DFT results

crystal; symmetry; theory; atomic volume [Å3/atom]; observed
GaInSc2; Pmma, orthorhombic; DFT-r2SCAN; 20; -
C2H4N4; Cc, monoclinic; r2SCAN+rVV10; 9; volume = 10.35 Å³/atom (296 K, diffraction)
Ca3IrZn; P21/c; DFT-r2SCAN; 26; -
FeZr2; C2/m, monoclinic; DFT-r2SCAN; 19; FeZr2 (I4/mcm): volume = 19.01 Å³/atom (diffraction)
Zr2IrGa2; P4/mnc; DFT-r2SCAN; 18; -
MgIrSb; F-43m; DFT-r2SCAN; 20; -
GeLa12Si5; Immm, orthorhombic; DFT-r2SCAN; 30; -
Pd2Te2Y5; Cmce, orthorhombic; r2SCAN+rVV10; 26; -
Sc2GeTe; R3m; DFT-r2SCAN; 24; -
In3La; Pm-3m, cubic; DFT-r2SCAN; 27; -
Al2CoPd; P4/mmm, tetragonal; DFT-r2SCAN; 13; -
ZrNb4S8; P63/mmc; DFT-r2SCAN; 19; -
In5Mg; P-6m2, hexagonal; DFT-r2SCAN; 25; -
B2 PdZn; Pm-3m; DFT-r2SCAN; 14; PdZn (P4/mmm): volume = 14.06 Å³/atom (diffraction)
DyTb2Te6Tl3; C2/m, monoclinic; r2SCAN+rVV10; 34; -
YMg3Al8; P3m1; DFT-r2SCAN; 19; -